compound  symmetry  case  functional  remark  result  observed
orthorhombic cobalt diantimonide  Pnnm, no. 58  -  DFT (PBE)  -  V/N 20.4 Å³ per atom  -
beta-MoSi2  P6222  -  HSE06 hybrid DFT  -  calculated direct band gap 1.109 eV  -
NaMgP  P4/nmm  -  PET-MAD-S 1.6 (machine-learned potential)  -  compression modulus 42 GPa  -
Zr5Al2C3  R-3m  -1.5% uniaxial strain along [11-20]  DFT (PBEsol)  -  V/N 16.0 Å³ per atom  -
monoclinic rubidium hydroxide  P2_1/m, no. 11  +1.5% biaxial strain in the (010) plane, other dimensions held  GW (G0W0@PBE)  -  calculated direct band gap 5.773 eV  -
CsCl-type CsH  Pm-3m  +2.25% shear strain between [110] and [001]  PBE+D3(BJ)  -  direction-averaged hole mass mh (harmonic mean) 0.508 mₑ  -
MgZn5O6  P3m1  +1.5% uniaxial strain along [1-100]  PET-OMat-S+D3(BJ) (machine-learned potential)  -  E_strain 1.022 meV per atom; longitudinal stress in uniaxial tension (+) or compression (−) 1.784 GPa  -
alpha-germanium selenide  -  -3% uniaxial strain along [001]  DFT-LDA  -  V/N 21.2 Å³ per atom  unstrained GeSe (Pnma): volume = 22.91 Å³/atom (diffraction)
greenockite (cadmium sulfide)  -  -  DFT (PBEsol)  -  elastic modulus C13 46.92 GPa; elastic modulus C33 93.04 GPa; elastic modulus C44 14.76 GPa; νH 0.376; longitudinal sound velocity vl (polycrystalline) 4.188 km s⁻¹; polycrystalline shear wave velocity 1.864 km s⁻¹  C13 = 46.2 GPa (single crystal, 298 K), C33 = 93.79 GPa (hexagonal, single crystal), C44 = 14.3 GPa (wurtzite, single crystal, isothermal, static bending and torsion), Poisson's ratio = 0.38, longitudinal speed of sound = 4.5 km/s (single crystal, 300 K, piezoelectrically active mode), transverse speed of sound = 1800 m/s (hexagonal, class 6mm, piezoelectrically stiffened shear mode v4D)
gallium antimonide  -  -  DFT (PBE)  -  empirical Vickers hardness estimate 4.333 GPa; longitudinal sound velocity vl (polycrystalline) 3.956 km s⁻¹; polycrystalline shear wave velocity 2.325 km s⁻¹; Debye temperature (elastic) 247.1 K  Knoop hardness = 4.41 GPa, longitudinal speed of sound = 4.26 km/s (298 K), transverse speed of sound = 2.52 km/s, Debye temperature = 265.5 K (sphalerite, from elastic constants, from elastic moduli, at 0 K)
orthorhombic HfTaTi2Si4  Pmm2, no. 25  -  DFT (PBE)  -  E_form -0.42 eV/atom  -
LiPtCrF6  P-31c  -  PBE+U  -  maximum local spin moment 2.860 μ_B  -
rhombohedral scandium aluminate  R32, no. 155  R32 order with 88% unlike pairs  DFT (PBEsol)  -  direction-averaged hole mass mh (harmonic mean) 1.235 mₑ; energy relative to the R32 ordering with 75% unlike pairs 7.831 meV per atom  -
tetragonal dimanganese antimonide  P4/nmm, no. 129  -1.5% uniaxial strain along [001]  DFT (PBE)  -  unit cell dimension a 3.922 angstrom; lattice parameter c 6.366 angstrom; volumetric mass density 7.855 g/cm³; ⟨dNN⟩ 2.648 angstrom; shortest Sb–neighbor distance in the first coordination shell 2.726 angstrom; d_max from Sb to its first coordination shell 2.779 angstrom  unstrained Mn2Sb (Cu2Sb type, P4/nmm): a = 4.08, c = 6.56 Å; unstrained Mn2Sb (P4/nmm): density = 7 g/cm³
orthorhombic ordered YRuGe0.5Si0.5  Pmn2_1, no. 31  -  LAK  doubtful: it includes the strain energy of another functional's geometry  E_form -0.79 eV/atom  -
hexagonal V2Ni12P7  P-6, no. 174  -  DFT (PBE)  -  unit cell dimension a 8.993 angstrom; lattice parameter c 3.402 angstrom  -